Computed values

formula, symmetry, system, theory, remark, computed band gap [eV], measured
3C-silicon carbide, -, (001) in-plane biaxial strain of +1%, GW (G0W0@PBE), -, 2.05, "unstrained SiC (cubic, F-43m): band gap = 2.39 eV (300 K)"
In3GaN3As, "Amm2, no. 38", -, DFT-PBEsol, -, 0.00, -
YbTe, Fm-3m, -, WC, -, 0.00, optical gap = 1.8 eV (optical absorption)
RuAl2, "I4/mmm, no. 139", (001) in-plane biaxial strain of -0.5%, DFT-PBEsol, -, 0.00, "unstrained RuAl2 (Fddd): band gap = 0.3 eV (polycrystal, 95% dense, Arrhenius fit of resistivity above 500 K)"
SrCaBr4, "P4/nmm, no. 129", -, HSE06@PBE, -, 4.18, -
MnFeCo, "I4mm, no. 107", "+2.25% shear, axes [100] and [001]", DFT-PBE, doubtful, 0.00, -
PtPdNi2Ge4, "Pm, no. 6", -, TPSS, -, 0.00, -
MnPTe3, C2/m, -, HSEsol, -, 0.00, -